HfMo$_{3}$C$_{2}$N$_{2}$ in C2/m, #12; MS-PBEl (remark: doubtful: it includes the strain energy of another functional's geometry); heat of formation -0.33 eV/atom
IrPtNi2Al4 in I4mm, +1.5% uniaxial strain along [110]; DFT (r2SCAN); a 4.081 Å; cell parameter along the c axis 12.50 Å; D$_{calc}$ 9.776 g/cm3; mean nearest-neighbour distance 2.537 Å; shortest bond length from Ir to its first coordination sphere 2.536 Å; distance from iridium to the furthest atom in its first coordination sphere 3.138 Å
SiP (silicon phosphide) in P-3m1, #164; BEEF-vdW; calculated E$_{g}$ (direct) 2.297 eV; vs experimental value: SiP (Cmc21): band gap 1.71 eV
Y$_{4}$Si$_{5}$Ge$_{3}$ in C2, #5; DFT-PBEsol; average DOS within approximately ±0.4 eV of the Fermi level 0.376 states/eV per atom
ZnSe in P63mc, -2.4% uniaxial strain along [11-20], other dimensions held; hybrid DFT (HSE06); calculated E$_{g}$ (direct) 2.525 eV; vs experimental value: ZnSe (F-43m): band gap 2.7 eV (p-type)
SbO$_{2}$IF$_{8}$ in P2$_{1}$/c, #14, at 2 GPa; r2SCAN+D3(BJ) (remark: without LO-TO splitting); highest-frequency Γ mode without LO–TO splitting 851 cm-1
VCuCd$_{2}$ in P4/mmm, #123; PBEsol+SOC (remark: not the ground state); average DOS within approximately ±0.2 eV of the Fermi level 0.818 states/eV per atom; maximum local spin moment 1.752 μB; maximum absolute m$_{orb}$ over all atomic sites 0.035 μB
RbLiRhF6 in P312; DFT-PBEsol; minimum optical phonon frequency ω$_{min}$ at the Γ point (imaginary modes negative) 60.76 cm-1
CaMg5Se6 in C2/m; r2SCAN-L; electron effective mass m* 0.37 m0
Ba$_{6}$Mo$_{2}$N$_{6}$O in R-3, #148; PET-OMat-S (machine-learned potential); minimum optical phonon frequency ω$_{min}$ at the Γ point (imaginary modes negative) 53.22 cm-1
Pb$_{3}$CdSe$_{4}$ in Amm2, #38, at 4 GPa; rev-vdW-DF2; E$_{onset}$ (α = 10 μm⁻¹) 1.366 eV; reflectance R at λ = 589 nm 52.54 %; real refractive index (193 nm) 1.023; 193 nm extinction coefficient 1.892
BaLuTe$_{2}$H in P4/mmm, #123; PET-MAD-S 1.6 (machine-learned potential); heat of formation -1.48 eV/atom